Compound & Space group & Case & Functional & Remark & Calculated minimum direct energy gap [eV] & expt. \\
\hline
CaTaO2N & Pmc21 & on the r2SCAN structure & G₀W₀@r2SCAN & - & 3.02 & CaTaO2N (Pnma): optical gap = 2.4 eV (powder, diffuse reflectance onset) \\
rutile SnO$_2$ & - & on the r2SCAN structure & CAM-B3LYP & - & 5.94 & band gap = 3.7 eV (rutile, 0 K) \\
In$_2$Te$_3$ & Imm2 & on the r2SCAN+rVV10 structure & r2SCANh & - & 1.10 & In2Te3 (F-43m): smallest direct gap = 1.14 eV (298 K) \\
AlGdO$_3$ perovskite & - & - & r2SCANh & - & 6.60 & optical gap = 7.08 eV (host exciton energy) \\
Zn2P2S6 & C2/m & - & r2SCAN0 & - & 4.62 & - \\
CuBaTeF & P4/nmm & - & HSE06, corrected for spin-orbit coupling & - & 1.80 & band gap = 2.3 eV (P4/nmm, 298 K, bulk) \\
rock salt CaTe & Fm$\bar{3}$m & - & optB86b-vdW & - & 2.59 & - \\
alpha-BeSO$_4$ & - & - & hybrid DFT (HSE06) & - & 9.20 & - \\
BiAgP$_2$S$_6$ & P$\bar{1}$ & on the r2SCAN+rVV10 structure & B3LYP & it relaxed far from the starting structure & 2.55 & band gap = 1.7 eV (powder, 295 K, diffuse reflectance) \\
LiI & Fm-3m & - & HSE06+D3 & - & 5.76 & band gap = 6.1 eV (rock salt, mostly low-temperature values) \\
ErBiW2O9 & Pnma & on the r2SCAN structure & G₀W₀@r2SCAN & 4f levels left out & 4.90 & - \\
NaScSe$_2$O$_6$ & Pnma & on the r2SCAN structure & hybrid DFT (HSE06) & - & 5.44 & optical gap = 5.5 eV (298 K, UV-vis diffuse reflectance) \\
Tl$_2$TeBr$_6$ & P4/mnc & - & hybrid DFT (HSE06) & - & 3.07 & optical gap = 2.06 eV (optical) \\
cubic SrGeO$_3$ & - & - & revPBE+D3 & - & 0.87 & smallest direct gap = 3.5 eV (cubic perovskite) \\
V$_3$LiO$_8$ & P2$_1$/m & - & LAK & - & 2.32 & - \\
LaPO4 & P21/c & - & DFT-LDA & - & 4.96 & band gap = 8.7 eV \\
half-Heusler NiDySb & - & on the r2SCAN structure & PBE0 & 4f levels left out & 2.10 & - \\
cubic SrTiO3 & Pm-3m & - & hybrid DFT (HSE06) & - & 3.72 & smallest direct gap = 3.75 eV (cubic perovskite) \\
CrCs$_2$O$_4$ & Pnma & - & DFT (PBE) & - & 3.11 & - \\
demicheleite-(I) (BiSI) & Pnma & on the r2SCAN+rVV10 structure & CAM-B3LYP & - & 4.99 & smallest direct gap = 1.63 eV (room-temperature photoluminescence peak) \\
AuRbCl$_4$ & C2/c & on the r2SCAN+rVV10 structure & G₀W₀@HSE06 & - & 4.85 & - \\
SrLiBO$_3$ & P2$_1$/c & on the r2SCAN structure & an optimally tuned hybrid with spin-orbit coupling & - & 8.25 & - \\
B2 CsCl & - & - & HSE06+D3 & - & 6.64 & band gap = 8.3 eV \\
Mn$_2$BaAs$_2$ & I4/mmm & - & r2SCAN+D4 & - & 0.77 & - \\